DFT results

LiVS2 (C2/m) by SevenNet-l3i5 (machine-learned potential) → cell volume per atom 15.2 A^3/atom [measured: LiVS2 (P-3m1): volume = 15.19 Å³/atom (diffraction)]
Co2AuNiAs2 (P-62m, #189) by PET-OMat-S (machine-learned potential) → cell volume per atom 14.0 A^3/atom